Simulation summary

| Compound | Symmetry | System | Theory | Remark | Result | observed |
|---|---|---|---|---|---|---|
| Ga8Te2Se5S | P3m1 | -1.5% uniaxial strain along [11-20] | PBE+D3(BJ) | doubtful: the gap is so narrow that the bands may be inverted | mean electron effective mass 0.12 m_e | - |
| Ag4Br5Na | C2/m | +1.6% isotropic strain within the (001) plane | GFN1-xTB (tight binding) | doubtful | hole mass (harmonic mean over directions) 1.033 m_e | - |
| CN2Nb2V | I4mm | - | r2SCAN | - | volume 10.5 Å³/atom | - |
| CaLaO6Ti2 | Fm-3m | - | revPBE | - | theoretical band gap 0.00 eV | - |
| SiSe2 | P-3m1 | - | r2SCAN+D3(BJ) | - | formation energy -0.39 eV/atom | SiSe2 (phase not stated): formation enthalpy -177.6 kJ/mol (single crystal, 298.15 K, fluorine combustion calorimetry) |
| Al3GaMg2O8 | Cm | +1.2% strain applied along the [010] axis | PBEsol | - | mean electron effective mass 0.33 m_e | - |
| vacancy-ordered double perovskite cesium tellurium chloride | Fm-3m | -2.4% strain applied along the [110] axis | LDA | doubtful | mean electron effective mass 0.67 m_e | - |
| Cu2CdZn2O5 | R3m | - | PBE | - | formation energy -0.88 eV/atom | - |
| AlN2Y | P3m1 | - | PET-OMAD-S (machine-learned potential) | - | lowest optical phonon at the zone centre (negative if imaginary) 156.1 cm⁻¹ | - |
| hexagonal yttrium orthoaluminate | - | - | PBE | - | formation energy -3.26 eV/atom | YAlO3 (perovskite, Pnma): formation enthalpy -1813.4 kJ/mol (298 K) |
| GeO4Si | Cmmm | -1.2% strain applied along the [100] axis | PBEsol | - | energy relative to the unstrained cell 1.981 meV/atom; uniaxial stress, positive in tension -6.103 GPa | - |
| GaInLi2O4 | P-6m2 | - | AM05 | - | mean electron effective mass 0.32 m_e | - |
| rocksalt cerium monotelluride | - | - | PBEsol | - | volume 30.3 Å³/atom | volume 31.95 Å³/atom (diffraction) |
| BaBiKO6Ti | F-43m | at 12 gigapascals | PET-OMAD-S+D3(BJ) (machine-learned potential) | - | volume 12.3 Å³/atom | - |
| pyrite-type CdSe2 | Pa-3 | under biaxial strain of +2% in the (001) plane, other dimensions fixed | PBEsol | - | mean electron effective mass 0.39 m_e | - |
| MoSSe | P-6m2 | +3.6% biaxial strain in the (0001) plane, other dimensions held | LDA | doubtful: the gap is so narrow that the bands may be crossed or inverted | theoretical band gap 0.08 eV | MoSSe (P3m1): optical gap 1.78 eV (film, 1 layer, 0 K, photoluminescence of the neutral exciton) |
| zincblende niobium nitride | - | - | SevenNet-l3i5 (machine-learned potential) | - | energy relative to the rocksalt structure 210.7 meV/atom | - |
| Se3Si2Te3Zn2 | Cm | - | RPBE+D3 | - | density of states within about 0.2 eV of the Fermi level 0.289 states/eV per atom | - |
| CrKLaO4 | Cmmm | ferromagnetic configuration | PBEsol | doubtful: it includes the strain energy of another functional's geometry | formation energy -2.45 eV/atom | - |
| hexagonal-diamond germanium | - | +1.2% isotropic strain within the (10-10) plane | PET-OMat-S (machine-learned potential) | - | energy relative to the unstrained cell 2.487 meV/atom; mean in-plane stress, positive in tension 1.385 GPa | - |
| HgSeTe7Zn7 | Pm | +1% strain applied along the [001] axis | PET-OMat-S (machine-learned potential) | - | volume 29.8 Å³/atom | - |
| samarium monosulfide (SmS) | Fm-3m | - | PBEsol | - | net magnetic moment 2.92 μB/atom | - |
| BaSrZr2O6 | Amm2 | on the lattice of BaSrTi2O6 | r2SCAN | - | theoretical smallest direct gap 4.060 eV | - |
| cotunnite (PbCl2) | Pnma | - | vdW-DF-C09 | - | volume 25.3 Å³/atom | volume 25.91 Å³/atom (diffraction) |
| CoGePt3Si3 | Pm | - | PBE | - | theoretical band gap 0.00 eV | - |
| AsGa4PSb2 | Ama2 | - | LDA | - | density 5.407 g/cm³; mean distance to the nearest neighbour 2.422 Å; lattice constant a 8.189 Å; lattice constant b 8.190 Å; lattice constant c 11.51 Å; mean distance from the Ga site to its 4 nearest neighbours 2.506 Å | - |
| C2MoNb | Pmm2 | - | SCAN | - | volume 11.0 Å³/atom | - |
| La4MnFe3Si4 | P-4m2 | - | MACE-MPA-0 (machine-learned potential) | - | formation energy -0.58 eV/atom | - |
| LuNiO4Sc | I4mm | - | LAK | - | density of states within about 0.2 eV of the Fermi level 0.087 states/eV per atom; spin polarisation near the Fermi level 6.59 %; largest spin moment on one atom 1.598 μB | - |
| As4Cd3Zn3 | P-42m | - | r2SCAN | - | lattice constant a 6.126 Å; lattice constant c 6.120 Å; density 6.022 g/cm³; mean distance to the nearest neighbour 2.606 Å | - |
| GaSc4Al2N7 | I4mm | - | PBE | - | hole mass (harmonic mean over directions) 0.356 m_e | - |
| Cu3MgPdV3 | P4mm | +1.2% isotropic strain within the (001) plane | LDA | doubtful: the average over energy may be far from the value at the Fermi level itself, and can even change the other way | density of states within about 0.2 eV of the Fermi level 0.608 states/eV per atom | - |